DFT results

We ran DFT (r2SCAN) on a Ti-on-vanadium substitution (Ti_V) in tetragonal TaVO5 (tantalum vanadium oxide) (No. 129) (substituted fraction x = 1/4) and found that its calculated widest gap near the Fermi level is 2.284 eV and its calculated gap between filled and empty levels is 0.000 eV.

We ran BEEF-vdW on P substituting for S (site 5 of 6) in HgZn5S6 (P3m1) (1 in 24) (remark: doubtful: the moment doesn't fit the electron count, so bands are partly filled on this k-mesh) and found that its net spin moment of the cell is 0.556 μB and its largest spin moment on one atom is 0.101 μB.

When the (10-10) surface of Fe2Co (P-3m1) (6.9 Å film) is calculated with hybrid DFT (HSE06) (remark: doubtful: it includes the strain energy of another functional's geometry), the surface energy is 2.65 J/m2.

When the monoclinic HgCsBrI2(100) surface (No. 11) (7.8 Å slab) is calculated with HISS (remark: doubtful: it includes the strain energy of another functional's geometry), the surface energy is 0.04 J/m2.

We ran rVV10 on a free-standing 2D crystal of orthorhombic GaAlSe3 (gallium aluminum selenide) (No. 36) (3L) and found that its cleavage energy is 0.37 J/m2.

When a sheet of Hf3PtS4Te4 (P2/m) (1 layer) is calculated with rVV10, the formation energy is -0.77 eV/atom.

We ran DFT (r2SCAN) on monoclinic Si2C (No. 10) and found that its density of states within about 0.4 eV of the Fermi level is 0.106 states/eV per atom.

We ran DFT-PBEsol on a (110)-oriented film of W-Pt-Pd compound W2PtPd3 (≈9-Å-thick layer with the outermost Pd substituted by Ag, indices in the ordered crystal's lattice basis) and found that its calculated band gap is 0.00 eV.

When a (10-11)-oriented film of AlB2 (aluminum boride) (≈10 Å thick, Al → Ti substitution at the outermost Al sites) is calculated with DFT-PBEsol, the work function is 4.31 eV.

We ran PBEsol+DMFT on a (010)-oriented surface of monoclinic FeAuSb4 (iron gold antimonide) (No. 14) (9.6 Å slab) and found that its largest lasting moment of a d shell in the paramagnet is 0.479 μB, its largest instantaneous moment of a d shell is 1.799 μB and its mass enhancement of the quasiparticles is 1.357.

We ran DFT (r2SCAN) on a Zr-on-Ti substitution (Zr_Ti) in tetragonal Ti-Co-Pt compound TiCo2Pt (No. 131) (substituted fraction x = 1/8) (remark: doubtful: it includes the strain energy of another functional's geometry) and found that its substitution energy is 0.23 eV.

We ran DFT (r2SCAN) on rhombohedral Fe3Te8 (iron telluride) (No. 148) and found that its lattice constant a is 9.229 Å and its lattice constant c is 11.01 Å.

We ran DFT (r2SCAN) on the orthorhombic Au2BaGeTe4(010) surface (No. 23) (11.9 Å slab) and found that its ionization potential is 5.45 eV.

We ran HSE12s on a Pd-on-Co substitution (Pd_Co) (11-fold site) in hexagonal CaCo6As4 (calcium cobalt arsenide) (No. 187) (substituted fraction x = 1/18) and found that its density of states within about 0.4 eV of the Fermi level is 0.323 states/eV per atom.

In experiments on NbCr2 (Fd-3m), the formation enthalpy is -8.701 kJ/mol, or -0.03006 eV/atom (drop solution calorimetry). When hexagonal Nb-Cr compound NbCr2 (No. 194) is calculated with MS0 (remark: doubtful: it includes the strain energy of another functional's geometry), the formation energy is 0.20 eV/atom.

When orthorhombic GaTaO4 (gallium tantalum oxide) (No. 30) is calculated with LAK, the calculated smallest direct gap is 4.405 eV.